First-principles data

HSE06 run on AgNiF4 (space group Cmmm) finished: largest atomic spin magnetic moment = 1.780 Bohr magnetons
vdW-DF run on BaLa2FeS5 (space group I4/mcm), spins alternating (101) planes finished: largest atomic spin magnetic moment = 3.103 Bohr magnetons
BLYP run on Ti3MoRu3Co (space group P4mm) (remark: doubtful: the run may have ended in a false, metastable or unconverged electronic or spin state) finished: largest atomic spin magnetic moment = 0.000 Bohr magnetons
HSE06 run on Au2U (space group Cmmm), (001)-plane biaxial strain: +2% (remark: doubtful: the result may have an error that comes from the set-up or the analysis) finished: largest atomic spin magnetic moment = 2.533 Bohr magnetons [measured: unstrained Au2U (P6/mmm): ordered moment 1 μB (for U, 2 K, magnetometry and neutron diffraction)]